DFT results

With LDA, we obtain for Na2InBiI6 [R3] a volume of 37.2 Å³/atom.
Calculations on Cr3 Cu2 S8 Ta1 [R3̄m, rhombohedral] with HSE12 (remark: not the ground state) yield a volume of 17.8 Å³/atom.
With HSE06, we obtain for Ag1 Au1 K2 S2 [P6̄m2, hexagonal] a volume of 25.3 Å³/atom.
Calculations on Co3 Ni2 Y1 [P6/mmm, hexagonal] (parallel magnetic moments) with OFR2 yield a volume of 13.1 Å³/atom.
With PBEsol, we obtain for Np1 P2 [P4/nmm, tetragonal] a volume of 17.4 Å³/atom.
Calculations on Pb2 Se1 Sn2 Te3 [Cmmm, orthorhombic] (under 2 GPa) with MACE-MPA-0 (machine-learned potential) yield a volume of 31.4 Å³/atom.
Calculations on Ti4S6SeTe [P3m1] with rev-vdW-DF2 yield a volume of 20.1 Å³/atom.
With SevenNet-l3i5+D3(BJ) (machine-learned potential), we obtain for C₂H₃AgClN [P2₁/m, monoclinic] a volume of 13.2 Å³/atom.
Calculations on Cd2In2O5 [R3m] with MACE-MPA-0 (machine-learned potential) yield a volume of 15.3 Å³/atom.
With r²SCAN, we obtain for Cs2 Ni1 Rh1 S4 [P2/c, monoclinic] (-1% strain applied along the [010] axis) a volume of 22.1 Å³/atom.
Calculations on Mg1 Se4 Y2 [C2, monoclinic] with PET-MAD-S 1.6+D3(BJ) (machine-learned potential) yield a volume of 32.0 Å³/atom.
With r²SCAN, we obtain for Al1 Ga3 Mg2 Pt4 [Pmm2, orthorhombic] a volume of 16.7 Å³/atom.
Calculations on Ag1 O6 Pd1 Pt2 [Cmmm, orthorhombic] with PET-MAD-S 1.6 (machine-learned potential) yield a volume of 11.6 Å³/atom.
Calculations on As2 Ca1 La1 Pd2 [P3̄m1, trigonal] with MS-PBEl yield a volume of 22.0 Å³/atom.
Measurements on TiSe2 (P-3m1) find a volume of 21.80 Å³/atom (diffraction). With MACE-MPA-0 (machine-learned potential), we obtain for TiSe2 [Pbcn] a volume of 22.4 Å³/atom.
Calculations on Pt1 Ru7 [P6̄m2, hexagonal] with WC yield a volume of 13.7 Å³/atom.
Measurements on unstrained C1 F5 N1 S2 (P-1) find a volume of 15.72 Å³/atom (diffraction). With r²SCAN+D3(BJ), we obtain for C1 F5 N1 S2 [P1̄, triclinic] ((100) in-plane biaxial strain of -1%) a volume of 14.1 Å³/atom.
When C6H15N3O7 (P21) is measured, the volume is 8.63 Å³/atom (98 K, diffraction). Calculations on C6H15N3O7 [P21] with rVV10 yield a volume of 8.5 Å³/atom.
Calculations on Ni4 Pd5 [Immm, orthorhombic] (+2% strain applied along the [100] axis) with PBEsol yield a volume of 12.9 Å³/atom.
With r²SCAN, we obtain for Ta4RhCu3Al4 [Amm2] (at 10 GPa) a volume of 13.9 Å³/atom.
Calculations on Y6Rh2Al5ZnGe4 [Amm2] with HSE06 yield a volume of 19.6 Å³/atom.
Experimentally, unstrained FeCo2Ga (Fm-3m) has a volume of 11.80 Å³/atom (diffraction). With mBEEF, we obtain for full-Heusler FeCo₂Ga ((001) in-plane biaxial strain of -0.8%) a volume of 11.2 Å³/atom.
With optPBE-vdW, we obtain for Al2 Co4 Ge1 Si3 [Cm, monoclinic] (under 15 GPa) a volume of 11.9 Å³/atom.
Calculations on Ir1 Li1 Si1 Ti1 [F4̄3m, cubic] with TPSS yield a volume of 13.2 Å³/atom.
Calculations on Co6 Fe5 Ga1 [Cmmm, orthorhombic] with HSEsol yield a volume of 11.3 Å³/atom.
Calculations on Pb2GeMgTe4 [Cmmm] with r²SCAN yield a volume of 31.2 Å³/atom.
In experiments on Ni1 O6 Re1 Sr2 (I4/m), the volume is 12.17 Å³/atom (diffraction). With r²SCAN, we obtain for Ni1 O6 Re1 Sr2 [Fm3̄m, cubic] a volume of 12.2 Å³/atom.
Calculations on Au3 P1 S4 [I4̄2m, tetragonal] with PET-OMat-S (machine-learned potential) yield a volume of 21.5 Å³/atom.
As measured, TiTe (P63/mmc) has a volume of 20.34 Å³/atom (diffraction). With PBEsol, we obtain for TiTe [P-6m2] a volume of 20.4 Å³/atom.
With HSE06, we obtain for MnPt2Cd [P4/mmm] a volume of 16.1 Å³/atom.
With r²SCAN, we obtain for C3 Ge4 Si5 [P3m1, trigonal] ((0001) in-plane biaxial strain of +0.8%) a volume of 16.1 Å³/atom.
With PBEsol, we obtain for Ge1 Mn2 [P6₃/mmc, hexagonal] (ferromagnetically ordered) a volume of 12.1 Å³/atom.